MgZnO2 [I4_1/amd, #141], under an applied pressure of 2.5 GPa; PBEsol+U; volume: 8.9 Å³/atom
KTaO3 [Cmmm]; hybrid DFT (HSE06); volume: 13.4 Å³/atom; vs measured: KTaO3 (Pm-3m): volume 12.69 Å³/atom (298 K, diffraction)
Bi2O2Te [I4/mmm], +0.8% biaxial strain in the (001) plane; TPSS; volume: 20.5 Å³/atom
W3N [P6_322, #182]; DFT (r2SCAN); volume: 13.2 Å³/atom
RbAlO2 [I-42d]; DFT (PBEsol); volume: 15.3 Å³/atom; vs measured: RbAlO2 (Fd-3m): volume 15.47 Å³/atom (diffraction)
Ba2TaSnO6 [P4/mmm, #123], -0.75% uniaxial deformation along [110]; DFT (r2SCAN); volume: 14.5 Å³/atom
VWTaRu [F-43m, #216]; DFT (PBEsol); volume: 14.9 Å³/atom
Ti6O [P-31m, #162], biaxially strained by -1% in the (11-20) plane; SevenNet-l3i5 (machine-learned potential); volume: 15.2 Å³/atom; vs measured: unstrained Ti6O (P-31m): volume 15.43 Å³/atom (diffraction)
LuYRu2Si2 [P4mm, #99]; r2SCAN+SOC; volume: 18.7 Å³/atom
PbSe [P6_3/mmc, #194]; PET-OMAD-S (machine-learned potential); volume: 28.8 Å³/atom; vs measured: PbSe (Fm-3m): volume 28.67 Å³/atom (298 K, diffraction)
Ti2MoAl5 [Pmmm, #47]; MACE-MPA-0 (machine-learned potential); volume: 15.6 Å³/atom
SrRhSn [P4/nmm, #129]; rMS-RPBEl; volume: 26.3 Å³/atom
In2GaTe2Se [P-3m1, #164], biaxially strained by -1.5% in the (11-20) plane; SevenNet-0 (machine-learned potential); volume: 27.8 Å³/atom
Zr4TeSe3 [I4mm, #107]; vdW-DF3-opt1; volume: 21.4 Å³/atom
MgLaNi2P2 [P-3m1, #164]; DFT (LDA); volume: 15.2 Å³/atom
NaBaAgVSe4 [I-4, #82]; r2SCAN+rVV10; volume: 26.9 Å³/atom
MnGa4 [Im-3m, #229], under an applied pressure of 8 GPa; hybrid DFT (HSE06); volume: 16.5 Å³/atom
Al5P2As3 [I-4m2]; PET-MAD-S 1.6 (machine-learned potential); volume: 21.9 Å³/atom
Zr2CrN [R-3m, #166]; DFT (PBEsol); volume: 15.0 Å³/atom
Sn3S2Se4 [P-3m1], +1.5% biaxial strain in the (0001) plane; DFT (LDA) (remark: doubtful: it relaxed to a cell whose proportions differ from the given one's by over 8%); volume: 23.8 Å³/atom
Ca6Al2N [C2/m, #12]; DFT (r2SCAN); volume: 27.7 Å³/atom
TiZrInGa [P4mm, #99]; TPSS; volume: 18.5 Å³/atom
wolframite-type ScTaO4 [P2/c], +1.5% biaxial strain in the (010) plane; SevenNet-0 (machine-learned potential); volume: 12.2 Å³/atom
CSi9 [R3m, #160]; DFT (r2SCAN); volume: 18.2 Å³/atom
BaAu2ZnIn [F222, #22]; DFT (PBEsol); volume: 23.9 Å³/atom
NbMoCN [R3m, #160], under an applied pressure of 2.5 GPa; DFT (r2SCAN); volume: 10.7 Å³/atom
Li2TeIBr5 [Cm, #8], -2% uniaxial deformation along [100]; rVV10; volume: 28.8 Å³/atom
Fe2Co [C2/m]; hybrid DFT (HSE06); volume: 12.0 Å³/atom
Ti2InO [P6_3/mmc, #194]; DFT (r2SCAN); volume: 14.2 Å³/atom
CdB2GeO6 [R-3, #148]; DFT (r2SCAN); volume: 9.7 Å³/atom
WAl5 [R32, #155]; HISS; volume: 15.0 Å³/atom
KLuS2 [R-3m, #166]; PET-OMAD-S (machine-learned potential); volume: 24.1 Å³/atom; vs measured: volume 24.61 Å³/atom (301 K, diffraction)